{"formula": "ordered Sn₀.₅Ge₀.₅Te", "sg": "R-3m, rhombohedral", "xc": "DFT-PBEsol", "calculated band gap [eV]": 0.21}
{"formula": "ordered NiGe₀.₅Si₀.₅", "sg": "Pmc2₁, orthorhombic", "case": "+3% biaxial strain parallel to (001)", "xc": "DFT-PBE", "calculated band gap [eV]": 0.00}
{"formula": "TlGaPAs", "sg": "P3m1, trigonal", "case": "under uniaxial strain of -1% in the [0001] direction", "xc": "DFT-PBE", "calculated band gap [eV]": 0.00}
{"formula": "ordered Hf₀.₅Zr₀.₅O₂", "sg": "C2/m, monoclinic", "xc": "HSE06@PBE", "calculated band gap [eV]": 5.47}
{"formula": "Ca₂PbO₄", "sg": "Pbam, orthorhombic", "observed": "band gap = 2.94 eV (orthorhombic, powder)", "xc": "PBE0@PBE", "calculated band gap [eV]": 3.44}
{"formula": "cubic KCdF3", "sg": "Pm-3m", "case": "at 1.5 GPa", "xc": "DFT (LDA)", "calculated band gap [eV]": 2.72}
{"formula": "ordered In₀.₇₅Ga₀.₂₅P", "sg": "P-43m, cubic", "observed": "In0.75Ga0.25P (P63mc): band gap = 1.6 eV (nanostructure, 10 K, photoluminescence assigned to band-to-band emission)", "xc": "PBE+D3(BJ)", "calculated band gap [eV]": 0.82}
{"formula": "Sc₃Zn₂CdGa₃O₁₂", "sg": "Cm, monoclinic", "case": "under uniaxial strain of -3% in the [010] direction", "xc": "GLLB-SC", "calculated band gap [eV]": 4.18}
{"formula": "MgHgH₃F", "sg": "Amm2, orthorhombic", "xc": "DFT-HSE06", "calculated band gap [eV]": 1.26}
{"formula": "ordered Mg₀.₅Zn₀.₅O", "sg": "Pm, monoclinic", "case": "+1% biaxial strain parallel to (010)", "observed": "Mg0.5Zn0.5O (alloy, P63mc): band gap = 4.5 eV (film)", "xc": "DFT-PBE", "calculated band gap [eV]": 1.74}
{"formula": "Ca₃Ag₃P₂Sb", "sg": "P-6, hexagonal", "case": "keeping the Ca₃Ag₃P₂As lattice", "xc": "PBE+D3", "calculated band gap [eV]": 0.00}
{"formula": "tetragonal BaTiO3", "sg": "P4mm", "observed": "band gap = 3.25 eV", "xc": "GW (G₀W₀@PBE)", "calculated band gap [eV]": 3.29}
{"formula": "RuFe₃Si₄", "sg": "R3, rhombohedral", "case": "+1% (0001) biaxial strain, out-of-plane dimension fixed", "xc": "mBJ", "calculated band gap [eV]": 0.29}
{"formula": "ordered Sn₀.₂Si₀.₈C", "sg": "Cm, monoclinic", "case": "under uniaxial strain of +1% in the [010] direction", "xc": "DFT-r2SCAN", "calculated band gap [eV]": 1.49}
{"formula": "Ba₂TiSnO₆", "sg": "P4mm, tetragonal", "case": "-0.5% biaxial strain parallel to (001)", "xc": "HSEsol", "calculated band gap [eV]": 3.73}
{"formula": "ordered GeS₀.₅Se₀.₅", "sg": "P2₁/m, monoclinic", "case": "under uniaxial strain of +0.75% in the [010] direction", "observed": "unstrained GeS0.5Se0.5 (alloy, Pnma): band gap = 1.28 eV (optical absorption)", "xc": "HSE06@PBE", "remark": "doubtful: the step to a band edge, which was taken from another method's bands, may not hold here", "calculated band gap [eV]": 1.40}
{"formula": "AuNiSn₂", "sg": "P-6m2, hexagonal", "case": "-3.6% (0001) biaxial strain, out-of-plane dimension fixed", "xc": "AM05", "calculated band gap [eV]": 0.00}
{"formula": "tetragonal PbTiO₃", "xc": "HSEsol", "calculated band gap [eV]": 2.83}
{"formula": "β-Fe₂PO₅", "case": "under uniaxial strain of +0.8% in the [001] direction", "xc": "DFT-PBEsol", "calculated band gap [eV]": 0.00}
{"formula": "CaMg14Ta", "sg": "P-6m2", "xc": "DFT-PBEsol", "calculated band gap [eV]": 0.00}
{"formula": "Sr2PdO3", "sg": "Immm", "case": "+2% uniaxial strain along [001], other dimensions held", "xc": "GLLB-SC", "calculated band gap [eV]": 0.93}
{"formula": "NaLaPb2O6", "sg": "I-42m", "xc": "HSE06@PBE", "calculated band gap [eV]": 0.81}
{"formula": "InPO₄", "sg": "Pnma, orthorhombic", "observed": "InPO4 (orthorhombic, Cmcm): band gap = 4.5 eV", "xc": "DFT-PBEsol", "calculated band gap [eV]": 2.94}
{"formula": "MgO", "observed": "band gap = 8.0 eV (NaCl type)", "xc": "DFT-PBEsol", "calculated band gap [eV]": 4.65}
{"formula": "SrSe2", "sg": "I4/mmm", "case": "on the lattice of CaSe2", "xc": "PBE+D3", "remark": "doubtful: the gap is so narrow that the bands may be crossed or inverted", "calculated band gap [eV]": 0.09}
{"formula": "rhombohedral Pb₃P₂O₈", "case": "+3% biaxial strain parallel to (11-20)", "xc": "DFT (LDA)", "calculated band gap [eV]": 3.01}
{"formula": "ordered InP₀.₅As₀.₅", "sg": "R3m, rhombohedral", "case": "-1.2% biaxial strain parallel to (0001)", "xc": "DFT-PBE", "calculated band gap [eV]": 0.00}
{"formula": "PbTi2SnO6", "sg": "P4/mmm", "xc": "DFT-PBE", "calculated band gap [eV]": 1.16}
{"formula": "ordered SrHf₀.₅Zr₀.₅O₃", "sg": "Pmm2, orthorhombic", "case": "keeping the Sr₂HfTiO₆ lattice", "xc": "DFT-PBE", "calculated band gap [eV]": 3.74}
{"formula": "hexagonal close-packed Cd", "observed": "band gap = 0 eV (a metal, no gap)", "xc": "DFT (LDA)", "calculated band gap [eV]": 0.00}
{"formula": "cubic perovskite BaZrO₃", "observed": "band gap = 5.0 eV (perovskite, powder, optical spectroscopy)", "xc": "HSEsol", "calculated band gap [eV]": 4.64}
{"formula": "NbWSe₄", "sg": "P-6m2, hexagonal", "case": "-1.2% biaxial strain parallel to (0001)", "xc": "GFN1-xTB (tight binding)", "calculated band gap [eV]": 0.00}